Crystal	Symmetry	System	Theory	Remark	Result	experiment
Au2ScSi2	I4/mmm, #139	-	r2SCAN	-	rigidity modulus 20 GPa; Young modulus 58 GPa	-
Sn6Pd2Li	P4/mbm, #127	-	r2SCAN	-	cell volume per atom 21.6 Å³ per atom	-
Mg3OC2N4	P-3m1, #164	-	r2SCAN	-	ρ 2.71 g/cm3; signed distance to the hull of all other phases (positive above) 29 meV per atom; cohesive energy Ec 5.40 eV/atom	-
Ac2ZrS5	Pbam	-	r2SCAN	the crystal is unstable	reaction energy for loss of solid sulfur 1.82 eV per S atom	-
CoTaO4	P2/c	-	r2SCAN+U	-	ρ 8.37 g/cm3; signed distance to the hull of all other phases (positive above) 60 meV per atom	-
TaNSe	P4/nmm, #129	-	r2SCAN+rVV10	-	calculated E_gap 0.53 eV	-
CrSbO4	I41md	-	r2SCAN	-	calculated E_gap 1.13 eV	-
CsGe2	P63/mmc, #194	-	r2SCAN	-	magnetization M 0.00 μB per atom	-
Tl2Hg3S4	C2	-	r2SCAN+rVV10	-	cell volume per atom 26.8 Å³ per atom	Tl2Hg3S4 (C2/c): volume = 25.07 Å³/atom (293 K, diffraction)
SnMn2SeS3	Amm2, #38	-	r2SCAN	-	maximal altermagnetic spin-splitting energy 0.30 eV; avg. altermagnetic splitting ΔE_avg 0.070 eV; energy by which the lowest altermagnetic ordering is favored over its best non-AM competitor 1.7 meV per magnetic atom	-
CoRb2S3	C2/m, #12	compare: mixture	PBE	-	volume per atom (PBE) 30.38 Å³ per atom; formation energy ΔEf at the Perdew–Burke–Ernzerhof level -0.703 eV/atom; max. atomic moment μ_max (PBE) 2.03 μ_B	-
VKO2	I-42d, #122	-	PBE	-	cell volume per atom 16.1 Å³ per atom	-
Hf2BiTlO6	R3, #146	-	HSE06	-	calculated E_gap 3.26 eV	-
OsKCs2O6	Imm2, #44	-	r2SCAN	-	cell volume per atom 18.6 Å³ per atom	-
CoAg2Br4	I-42m, #121	-	r2SCAN+rVV10	-	magnetization M 0.00 μB per atom	-
Zr3S4	Cmmm, #65	-	r2SCAN	-	magnetization M 0.00 μB per atom	-
NiAgLa2O5	P4/mbm, #127	-	r2SCAN	-	formation enthalpy -2.25 eV/atom	-
RuTaGe	Pnma, #62	-	r2SCAN	-	magnetization M 0.00 μB per atom	-
K3CoCl5	P4/mmm	-	r2SCAN+rVV10	-	magnetization M 0.00 μB per atom	-
tetragonal bismuth oxychloride	P4/nmm, #129	-	r2SCAN	-	magnetization M 0.00 μB per atom	-
MgHSO4F	Cc, #9	-	r2SCAN+rVV10	-	formation enthalpy -2.08 eV/atom	-
MnCuF5	P-1, #2	-	r2SCAN	-	ρ 4.06 g/cm3; cohesive energy Ec 4.03 eV/atom	-
orthorhombic perovskite lanthanum titanium oxynitride	Imma, #74	-	HSE06	-	calculated E_gap 2.06 eV	-
Sn2ZnCo3	P6/mmm, #191	-	r2SCAN	-	largest local moment 1.61 μ_B; magnetisation μ0M 0.51 T; spin polarization ratio at the Fermi energy (absolute value) 63 %; energy change from FM to the most stable non-FM ordering 5 meV per magnetic atom	-